We ran DFT (r2SCAN) on skutterudite CoAs3 (space group Im-3) and found that its cell parameter a is 8.201 angstrom. Experiment gives it a = 8.206 Å (skutterudite, 298 K).
When L12 trinickel silicide is calculated with PBE0, the cell parameter a is 3.459 angstrom. In experiments on Ni3Si (Pm-3m), a = 3.497 Å (L1_2).
We ran revPBE on gold(III) chloride (space group P2₁/c) (remark: it relaxed far from the starting structure) and found that its cell parameter a is 8.439 angstrom, its b-axis lattice constant is 12.941 angstrom, its c is 8.786 angstrom and its crystallographic angle β is 118.30 degrees. In experiments on it, a = 6.57, b = 11.04, c = 6.44 Å (X-ray cell quoted from Acta Cryst. 11, on the paper's own axes).
When Sc₃CrO₆ (space group R-3) is calculated with DFT-LDA, the cell parameter a is 8.648 angstrom and the c is 10.030 angstrom. In the lab, it shows a = 8.82, c = 10.22 Å.
We ran revPBE on In₄(P₂S₆)₃ (space group P2₁/c) (remark: it relaxed far from the starting structure) and found that its cell parameter a is 9.391 angstrom, its b-axis lattice constant is 10.819 angstrom, its c is 18.828 angstrom and its crystallographic angle β is 105.45 degrees.
We ran DFT (PBE) on Pb7Bi4Se13 (space group C2/m) and found that its cell parameter a is 14.297 angstrom, its b-axis lattice constant is 4.283 angstrom, its c is 24.034 angstrom and its crystallographic angle β is 96.69 degrees. Measurements on Pb7Bi4Se13 (C2/m) find a = 13.991, b = 4.262, c = 23.432 Å (300 K, on the paper's own axes).
When Nd₃Te₄ (space group I-43d) is calculated with DFT (PBE), the cell parameter a is 9.551 angstrom. As measured, it has a = 9.43 Å (Th3P4 type).
We ran r2SCANh on ytterbium (space group Fm-3m) and found that its cell parameter a is 5.328 angstrom. In experiments on it, a = 5.46 Å (fcc, 298 K).
When tetragonal scheelite BVO is calculated with revTPSS, the cell parameter a is 5.132 angstrom and the c is 11.625 angstrom. Measurements on it find a = 5.147, c = 11.722 Å (tetragonal scheelite type).
When hexagonal PtPb is calculated with RPBE, the cell parameter a is 4.434 angstrom and the c is 5.594 angstrom. Measurements on it find a = 4.258, c = 5.467 Å (anti-NiAs type, 298 K).
When cerium monosulfide (space group Fm-3m) is calculated with AM05, the cell parameter a is 5.603 angstrom. Measurements on CeS (Fm-3m) find a = 5.776 Å (B1).
We ran DFT (PBEsol) on CsDyCdSe₃ (space group Cmcm) and found that its cell parameter a is 4.216 angstrom and its b-axis lattice constant is 15.855 angstrom. In experiments on it, a = 4.242, b = 15.827, c = 11.083 Å (153 K, diffraction, on the paper's own axes).
We ran DFT-LDA on Tb₄GaSbS₉ (space group Aea2) and found that its cell parameter a is 13.272 angstrom, its b-axis lattice constant is 13.518 angstrom and its c is 13.801 angstrom. In the lab, Tb4GaSbS9 (Aea2) shows a = 13.53, b = 13.85, c = 14.05 Å (293 K, diffraction, on the paper's own axes).
When delta-Y2S3 (space group P21/m) is calculated with BEEF-vdW, the cell parameter a is 10.235 angstrom, the b-axis lattice constant is 4.047 angstrom, the c is 17.754 angstrom and the crystallographic angle β is 98.57 degrees.
When LaNi12B6 (space group Cmc21) is calculated with LAK, the cell parameter a is 9.662 angstrom, the b-axis lattice constant is 7.466 angstrom and the c is 11.153 angstrom. In the lab, it shows a = 9.598, b = 7.414, c = 11.075 Å (diffraction, on the paper's own axes).
We ran revPBE on NaCl-type lanthanum monotelluride and found that its cell parameter a is 6.529 angstrom. In the lab, it shows a = 6.41 Å (rock-salt).
When Ba4Ga4SnSe12 (space group P-421c) is calculated with r2SCANh, the cell parameter a is 13.761 angstrom and the c is 6.533 angstrom. Experimentally, it has a = 13.607, c = 6.51 Å (153 K, diffraction).
When neodymium gallate (space group Pnma) is calculated with r2SCAN+rVV10, the cell parameter a is 5.491 angstrom, the b-axis lattice constant is 7.699 angstrom and the c is 5.423 angstrom. Experiment gives NdGaO3 (Pnma) a = 5.498 Å (295 K, X-ray Bond method, on the paper's own axes).
When rhombohedral trinickel disulfide is calculated with MS2, the cell parameter a is 5.695 angstrom and the c is 7.000 angstrom. As measured, it has a = 5.748, c = 7.124 Å (X-ray powder diffraction with internal standard).
When Ce₁₅B₈N₂₅ (space group R-3c) is calculated with HSEsol, the cell parameter a is 14.095 angstrom and the c is 20.811 angstrom. Experiment gives it a = 14.5, c = 21.155 Å (diffraction).
When La5Ge3 (space group P63/mcm) is calculated with hybrid DFT (HSE06), the cell parameter a is 9.027 angstrom and the c is 6.951 angstrom. When it is measured, a = 8.958, c = 6.795 Å (Mn5Si3 type, x-ray diffraction).
When HgTe (space group F-43m) is calculated with r2SCAN+D3, the cell parameter a is 6.532 angstrom. Measurements on it find a = 6.45 Å (cF8).
We ran r2SCAN0 on pyrochlore lanthanum hafnate (space group Fd-3m) and found that its cell parameter a is 10.739 angstrom. Experiment gives La2Hf2O7 (Fd-3m) a = 10.77 Å (pyrochlore).
We ran PBE0 on LiSn2As2 (space group R-3m) and found that its cell parameter a is 3.968 angstrom and its c is 26.147 angstrom.
When α-CdSO4 (space group Pmn21) is calculated with r2SCAN+rVV10, the cell parameter a is 6.578 angstrom, the b-axis lattice constant is 4.659 angstrom and the c is 4.690 angstrom. Experimentally, it has a = 6.558, b = 4.698, c = 4.719 Å (diffraction, on the paper's own axes).
We ran BLYP on antimony telluroiodide (space group C2/m) (remark: it relaxed far from the starting structure) and found that its cell parameter a is 24.157 angstrom, its b-axis lattice constant is 4.480 angstrom, its c is 13.867 angstrom and its crystallographic angle β is 144.93 degrees. Experimentally, it has a = 13.698, b = 4.229, c = 9.191 Å (monoclinic, single crystal, single-crystal XRD, on the paper's own axes).
We ran vdW-DF2 on chromium gallium carbide (space group P6₃/mmc) and found that its cell parameter a is 2.968 angstrom and its c is 12.711 angstrom. When it is measured, a = 2.88, c = 12.61 Å.
We ran RPBE on rhombohedral LAO (space group R-3c) and found that its cell parameter a is 5.459 angstrom and its c is 13.303 angstrom. When LaAlO3 (R-3c) is measured, a = 5.365, c = 13.111 Å (neutron powder diffraction).
When Ba₆Ge₂₅ clathrate is calculated with r2SCANh, the cell parameter a is 14.621 angstrom. As measured, it has a = 14.563 Å (298 K, XRD).
We ran vdW-DF3-opt2 on NaInTe₂ (space group I4/mcm) and found that its cell parameter a is 8.260 angstrom and its c is 7.187 angstrom. When it is measured, a = 8.33, c = 7.27 Å.
When Nb₄AlC₃ MAX phase is calculated with rev-vdW-DF2, the cell parameter a is 3.138 angstrom and the c is 24.241 angstrom. Experiment gives it a = 3.123, c = 24.109 Å (413 MAX phase).
We ran DFT (r2SCAN) on vacancy-ordered double perovskite rubidium hexabromotellurate and found that its cell parameter a is 10.880 angstrom. Measurements on it find a = 10.713 Å (X-ray diffraction).